Experimentally, SnO2 (P42/mnm) has a volume of 11.97 Å³/atom (diffraction). PBE predicts that pyrite-type SnO2 (Pa-3, No. 205) has a mean atomic volume of 11.4 Å^3/atom.